Simulation summary

Calculations on ZrSi2-type HfSi₂ with r2SCAN+D4 yield a ρ of 8.09 g cm⁻³, a decomposition energy (negative if stable) of -2 meV/atom and a total DOS at the Fermi energy of 0.20 per eV per atom. In the lab, it shows a density of 8.03 g/cm³ (theoretical density).
With r2SCAN, we obtain for the (011̄2) InYN₂ surface (space group P3m1) a surface energy σ of 1.49 J/m².
Calculations on TaHf₃N₄ (space group Pm3̄m) with r2SCAN yield a ρ of 14.15 g cm⁻³, a decomposition energy (negative if stable) of 130 meV/atom, a cohesive energy (E_coh) of 7.42 eV atom⁻¹ and a total DOS at the Fermi energy of 0.33 per eV per atom.
Calculations on SnZr₃O₈ (space group P2) with a calculation of effective masses (r2SCAN on HSE06's structure, without spin-orbit coupling) yield an electron DOS mass of 1.30 mₑ, a valence-band DOS effective mass of 7.22 mₑ, a mean hole effective mass m_h* of 3.63 mₑ, a minimum energy separation to the next conduction band for states near the CBM of 0.78 eV, an electron effective mass in the lightest direction of 0.95 mₑ and an electron effective mass in the heaviest direction of 2.08 mₑ.
With HSE06+D3, we obtain for Sc2C (space group P-3m1) (remark: the magnetic order is undecided) a net magnetization of 0.00 μ_B/atom.
With HSE06+D3, we obtain for MgGe₄S₂ (space group P2/m) a formation enthalpy of -0.47 eV atom⁻¹.
Calculations on Ti₃Mg₂O₈ (space group C2/m) with r2SCANh, of the electrons alone, at long wavelengths yield a birefringence of 0.347 and an optical refractive index of 2.080.
With r2SCAN+rVV10, we obtain for ZnAlAsSe (space group P-3m1) a formation enthalpy of -0.55 eV atom⁻¹.
With r2SCAN, we obtain for ordered Hf₀.₂₅Ti₀.₇₅O₂ (space group P1̄) a net magnetization of 0.00 μ_B/atom.
With r2SCAN, we obtain for Y₄C₃ (space group I4̄3d) a G of 28.6 GPa and a tensile modulus of 76.7 GPa.
With PBEsol, we obtain for Sn₃Mn₁₀Ca₄K₆Sb₇ (space group P4mm) a maximum on-site magnetic moment of 3.69 μB, a volume magnetization μ_0M of 0.00 T, an unsigned degree of spin polarisation at E_F of 0.00 % and an energy of the lowest non-ferromagnetic order relative to the ferromagnetic state of -280 meV per magnetic atom.
With HSE06, we obtain for CuBS₂ (space group P4̄m2) a computed band gap of 1.70 eV. In the lab, CuBS2 (I-42d) shows a band gap of 3.61 eV (powder, UV-Vis diffuse reflectance).
With r2SCAN, we obtain for Ca3MgO (space group Pm-3m) a resistivity ρ at 300 K of 16.4 μΩ-cm.
With perturbation theory (r2SCAN), we obtain for Nb₂MgCu₄Te₈ (space group C2) (temperature: 600, bands: hse06, carriers: holes, doping: 19) a high-frequency dielectric constant used as input to AMSET of 7.7.
Calculations on Ti₂SrO₅ (space group Cmcm) with r2SCAN, of the electrons alone, at long wavelengths yield a birefringence of 0.071 and an optical refractive index of 2.284.
With r2SCAN+rVV10, we obtain for InNaSb₂ (space group P4̄2₁m) a formation enthalpy of -0.25 eV atom⁻¹.
With rev-vdW-DF2, we obtain for As₂S₃ (space group P6₃) a net magnetization of 0.00 μ_B/atom.
Calculations on PtRh₅Hf₂B (space group I4mm) with r2SCAN yield a V/N of 14.3 A^3/atom.
Calculations on La₂Pb₂O₇ (space group Fd3̄m) with r2SCAN yield a ρ of 8.00 g cm⁻³ and a cohesive energy (E_coh) of 5.36 eV atom⁻¹.
Calculations on the (001) Cs₂GeTe₃ surface (space group C2/m) with r2SCAN+rVV10 yield a surface energy σ of 0.22 J/m².
With r2SCAN, we obtain for orthorhombic perovskite GaLaO₃ a V/N of 11.8 A^3/atom. When it is measured, the volume is 11.74 Å³/atom (diffraction).
Calculations on RhRu₃Sb₉Te₃ (space group R3) (temperature: 300, grain: 50) with r2SCAN yield a largest eigenvalue of κ_lat (r2SCAN, phonon BTE, T = 300 K) of 12.27 W/(m·K), a directionally averaged lattice thermal conductivity κ_l at room temperature for a monoisotopic composition (Peierls–Boltzmann equation, r2SCAN) of 12.14 W/(m·K), a four-phonon (4ph) share of scattering among the phonons responsible for heat transport at room temperature from the Peierls–Boltzmann equation in r2SCAN of 3.3 %, a κ-weighted median phonon MFP (r2SCAN, BTE, 300 K) of 193.9 nm, a r2SCAN phonon thermal conductivity in the a direction at room temperature from Boltzmann transport theory of 11.67 W/(m·K) and a b-axis κ_l at room temperature obtained by solving the BTE with the r²SCAN functional of 11.67 W/(m·K).
With r2SCAN+rVV10, we obtain for SnZnCs₂S₄ (space group C2/c) a ρ of 4.04 g cm⁻³, a decomposition energy (negative if stable) of -5 meV/atom and a cohesive energy (E_coh) of 3.50 eV atom⁻¹.
Calculations on La3ZnN2 (space group P63/mmc) with r2SCAN yield a net magnetization of 0.00 μ_B/atom.
Calculations on In₂Pt₃Sb (space group Cmcm) with r2SCAN, intrinsic part, bands filled at 300 K yield a spin Hall conductivity (r2SCAN) of 382 ħ/e S/cm and a r2SCAN spin Hall conductivity with spin polarization parallel to the spin current of 340 ħ/e S/cm.
Calculations on the (100) Pb₃TmPr₄Ge surface (space group Cmc2₁) with r2SCAN yield a work function φ of 4.41 eV.
With r2SCAN, we obtain for ZnNi₃Si₂ (space group P6/mmm) a V/N of 12.9 A^3/atom.
With HSE06, we obtain for orthorhombic Ta₂CaO₆ (temperature: 300) a lattice thermal conductivity along the most conductive direction at room temperature from the Boltzmann transport equation with HSE06 of 8.44 W/(m·K), an orientation-averaged phonon thermal conductivity at room temperature excluding phonon-isotope scattering (BTE with the HSE06 hybrid functional) of 5.19 W/(m·K), a 4-phonon scattering normalised by total scattering for heat-transporting modes at room temperature (phonon Boltzmann equation, HSE06 hybrid DFT) of 6.0 %, a phonon mean free path at 50% cumulative lattice thermal conductivity at room temperature (BTE, HSE06) of 20.7 nm, a κ_L along a at room temperature (HSE06, BTE) of 3.64 W/(m·K) and a HSE06 phonon thermal conductivity in the b direction at room temperature from Boltzmann transport theory of 8.44 W/(m·K).
With r2SCAN, we obtain for NH₄Ga₄F₁₂ (space group P3m1) a formation enthalpy of -2.24 eV atom⁻¹.
With r2SCAN, we obtain for SnHfThO₆ (space group Pna2₁) a ρ of 8.73 g cm⁻³, a decomposition energy (negative if stable) of 48 meV/atom and a cohesive energy (E_coh) of 6.86 eV atom⁻¹.
With r2SCAN+U, we obtain for V₄Nb₂O₉ (space group P3c1) a bulk modulus B_0 of 174 GPa.
With r2SCANh, we obtain for Bi₂O₃ (space group C2/m) (remark: without LO-TO splitting) a maximum zone-center phonon frequency (no LO-TO splitting) of 546 cm⁻¹.